DFT results

When neutral antisite lanthanum on the yttrium sublattice in YLaNa2Se4 [#10] (calculated in a cell of 32 atoms) is calculated with HSE06, the computed widest band gap in the vicinity of the Fermi level is 2.799 eV and the computed energy gap between occupied and unoccupied states is 2.799 eV.
We ran HSE06 on Mg2BaP2 [#139] and found that its computed widest band gap in the vicinity of the Fermi level is 1.339 eV and its computed energy gap between occupied and unoccupied states is 1.339 eV.
When the neutral hydrogen interstitial in HfGeO4 [#141] (calculated in a cell of 36 atoms) is calculated with HSE06, the computed widest band gap in the vicinity of the Fermi level is 3.391 eV, the computed energy gap between occupied and unoccupied states is 1.817 eV, the net spin magnetisation per cell is 1 Bohr magnetons and the largest local magnetic moment (spin contribution) is 0.157 Bohr magnetons.
When magnesium on the lutetium site (site 2 of 2) in ZnLu2O4 [#12] (1 of 8 replaced) is calculated with HSE06, the computed widest band gap in the vicinity of the Fermi level is 3.791 eV, the computed energy gap between occupied and unoccupied states is 0.324 eV, the net spin magnetisation per cell is 1 Bohr magnetons and the largest local magnetic moment (spin contribution) is 0.421 Bohr magnetons.
We ran DD-r2SCANH on the neutral cesium vacancy in PtCs2H4 [#136] (calculated in a cell of 28 atoms) (remark: doubtful: the run may have ended in a false, metastable or unconverged electronic or spin state) and found that its computed widest band gap in the vicinity of the Fermi level is 3.886 eV and its computed energy gap between occupied and unoccupied states is 0.000 eV.
We ran DD-r2SCANH on S substituting for Te (next to 1 Cd, 2 Hg and 1 Mg) in MgCd2HgTe4 [Pm] (1 in 16) and found that its computed widest band gap in the vicinity of the Fermi level is 1.387 eV and its computed energy gap between occupied and unoccupied states is 1.387 eV.
When the neutral oxygen vacancy in CoTlB2O6 [#148] (calculated in a cell of 30 atoms) is calculated with HSE06 (remark: doubtful), the computed widest band gap in the vicinity of the Fermi level is 0.663 eV.
When copper on the zinc site (site 6 of 7) in Zn7MgSe2Te6 [#8] (1 of 14 replaced) is calculated with LDA, the computed widest band gap in the vicinity of the Fermi level is 1.055 eV and the computed energy gap between occupied and unoccupied states is 0.000 eV.
We ran evGW@r2SCAN on Zn2Cd5Se3Te4 [#1] and found that its computed widest band gap in the vicinity of the Fermi level is 1.724 eV and its computed energy gap between occupied and unoccupied states is 1.724 eV.
When neutral antisite phosphorus on the indium sublattice (next to 4 As) in Ga5In2P2As5 [#44] (calculated in a cell of 28 atoms) is calculated with GAM, the computed widest band gap in the vicinity of the Fermi level is 0.315 eV and the computed energy gap between occupied and unoccupied states is 0.315 eV.
We ran HSE06 on the neutral hydrogen interstitial in Al3GaSc4N8 [#8] (calculated in a cell of 32 atoms) and found that its computed widest band gap in the vicinity of the Fermi level is 3.167 eV and its computed energy gap between occupied and unoccupied states is 0.000 eV.
When bismuth on the tungsten site in monoclinic WMgO4 (1 of 8 replaced) is calculated with r2SCAN+D3(BJ), the computed widest band gap in the vicinity of the Fermi level is 2.719 eV and the computed energy gap between occupied and unoccupied states is 0.000 eV. As measured, undoped WMgO4 (wolframite, P2/c) has a band gap of 4.06 eV (direct, optical absorption).
We ran HISS on the neutral hydrogen interstitial in EuRbAsS3 [#14] (calculated in a cell of 24 atoms) and found that its computed widest band gap in the vicinity of the Fermi level is 1.975 eV, its computed energy gap between occupied and unoccupied states is 0.224 eV, its net spin magnetisation per cell is 27 Bohr magnetons and its largest local magnetic moment (spin contribution) is 6.912 Bohr magnetons. As measured, undoped EuRbAsS3 (P21/c) has a band gap of 2.0 eV.
When B6PAs3Sb2 [P3m1] is calculated with LDA, the computed widest band gap in the vicinity of the Fermi level is 0.486 eV and the computed energy gap between occupied and unoccupied states is 0.486 eV.
When N substituting for O (site 3 of 4) in MgZn3O4 [Pmc21] (1 in 16) is calculated with mBEEF, the computed widest band gap in the vicinity of the Fermi level is 1.050 eV and the computed energy gap between occupied and unoccupied states is 0.296 eV. Experiment gives MgZn3O4 (alloy, P63mc) a band gap of 3.83 eV (film, optical absorption).
We ran HSE06 on cadmium on the indium site in wurtzite InSb (4.17% Cd substitution) and found that its computed widest band gap in the vicinity of the Fermi level is 0.328 eV and its computed energy gap between occupied and unoccupied states is 0.000 eV. When undoped InSb (sphalerite, F-43m) is measured, the band gap is 0.17 eV (300 K, direct).
We ran HLE16 on mercury on the sodium site in AlNaK2P2 [#72] (10% Hg substitution) (remark: doubtful) and found that its computed widest band gap in the vicinity of the Fermi level is 1.316 eV.
When a neutral Mg interstitial in Mg2SeTe [R-3m] (52-atom cell) is calculated with r2SCAN (remark: doubtful: the moment doesn't fit the electron count, so bands are partly filled on this k-mesh), the computed widest band gap in the vicinity of the Fermi level is 0.917 eV and the computed energy gap between occupied and unoccupied states is 0.000 eV.
When LuF3 [#221] is calculated with HSE06, the computed widest band gap in the vicinity of the Fermi level is 8.984 eV and the computed energy gap between occupied and unoccupied states is 8.984 eV.
We ran DD-RSH-CAM on a neutral Al vacancy (site 1 of 3) in InAl3PAs3 [P3m1] (32-atom cell) (remark: doubtful: the moment doesn't fit the electron count, so bands are partly filled on this k-mesh) and found that its computed widest band gap in the vicinity of the Fermi level is 0.873 eV, its computed energy gap between occupied and unoccupied states is 0.000 eV, its net spin magnetisation per cell is 2 Bohr magnetons and its largest local magnetic moment (spin contribution) is 0.253 Bohr magnetons.
When Al2Ga14SiAs15 [#5] is calculated with HSE06, the computed widest band gap in the vicinity of the Fermi level is 1.451 eV and the computed energy gap between occupied and unoccupied states is 0.000 eV.
When a neutral native magnesium interstitial in Cd3Mg3S4Te2 [#8] (calculated in a cell of 36 atoms) is calculated with PBEsol (remark: doubtful: a label or description may not fit the structure that was computed), the computed widest band gap in the vicinity of the Fermi level is 0.345 eV and the computed energy gap between occupied and unoccupied states is 0.000 eV.
When bismuth on the palladium site (site 3 of 3) in vysotskite (PdS) [#84] (1 of 16 replaced) is calculated with HSE06, the computed widest band gap in the vicinity of the Fermi level is 0.379 eV and the computed energy gap between occupied and unoccupied states is 0.000 eV. Experimentally, undoped PdS (P42/m) has a band gap of 1.6 eV.
When tellurium on the bromine site in YClBr2 [#12] (1 of 16 replaced) is calculated with evGW@r2SCAN (remark: doubtful), the computed widest band gap in the vicinity of the Fermi level is 3.634 eV.
We ran r2SCAN+rVV10 on orthorhombic CdP2 and found that its computed widest band gap in the vicinity of the Fermi level is 1.581 eV and its computed energy gap between occupied and unoccupied states is 1.581 eV. Experimentally, CdP2 (phase not stated) has a band gap of 2.02 eV.
We ran HISS on a 2D form of WO2F2 (remark: doubtful) and found that its computed widest band gap in the vicinity of the Fermi level is 2.323 eV.
We ran AM05 on the neutral hafnium vacancy in a sheet of ZrHfS2Te2 (calculated in a cell of 36 atoms) and found that its computed widest band gap in the vicinity of the Fermi level is 0.325 eV and its computed energy gap between occupied and unoccupied states is 0.000 eV.
We ran LDA on perovskite SnCaO3 and found that its computed widest band gap in the vicinity of the Fermi level is 2.507 eV and its computed energy gap between occupied and unoccupied states is 2.507 eV. Experimentally, it has a band gap of 4.4 eV (orthorhombic perovskite).
When PtBa4O6 [#167] is calculated with LDA, the computed widest band gap in the vicinity of the Fermi level is 1.712 eV and the computed energy gap between occupied and unoccupied states is 1.712 eV.
We ran HSE06 on Ca6GeO8 [#225] and found that its computed widest band gap in the vicinity of the Fermi level is 4.364 eV and its computed energy gap between occupied and unoccupied states is 4.364 eV.
When scandium on the titanium site in GaTiF5 [#15] (1 of 4 replaced) is calculated with HLE17, the computed widest band gap in the vicinity of the Fermi level is 2.400 eV and the computed energy gap between occupied and unoccupied states is 0.584 eV.
When Zn2Rb2OS2 [#12] is calculated with GW (G0W0 from r2SCAN), the computed widest band gap in the vicinity of the Fermi level is 3.854 eV and the computed energy gap between occupied and unoccupied states is 3.854 eV.